InAl2N3 (P3m1), +2% uniaxial strain along [0001], other dimensions held by GGA-PBEsol → elastic strain energy 5.453 meV atom⁻¹, σ (uniaxial, tension positive) 7.354 GPa
YNiCuZn (R3m) by GGA-PBEsol → cell volume per atom 16 Å3/atom
Rb2NaInICl3 (No. 6) by PET-MAD-S 1.6 (machine-learned potential) → Debye temperature from elastic constants 144.6 K
Mo2N (No. 59) by PET-OMat-S (machine-learned potential) → cell volume per atom 12 Å3/atom; vs experiment: Mo2N (I41/amd): volume 11.76 Å³/atom (diffraction)
K2CaCl4 (No. 12) by r²SCAN → mean distance between the potassium site and the 4 closest atoms 3.184 angstrom
CoPdCu2N (No. 123), ε_biax = -4.5% in the (001) plane by GGA-PBEsol → cell volume per atom 10 Å3/atom
CaCo2O6 (No. 162), under uniaxial strain of +1.5% in the [11-20] direction by r2SCAN+rVV10 → net spin moment 0.4 Bohr magnetons per atom
Cs4Li4Te3Se (No. 107) by PET-MAD-S 1.6 (machine-learned potential) → lowest zone-center optical phonon frequency (negative if imaginary) 45.54 cm⁻¹
BaInZn2Ge (No. 44) by WC → density of states within about 0.2 eV of the Fermi energy 0.274 states/eV per atom
Ti6C (No. 162) by HSE → formation energy -0.3 eV atom⁻¹
luzonite-type InGa3As4 by r²SCAN (remark: without LO-TO splitting) → maximum zone-center phonon frequency (no LO-TO splitting) 250 cm⁻¹
Rb4Na2AsP (No. 187) by GGA-PBEsol → cell volume per atom 34 Å3/atom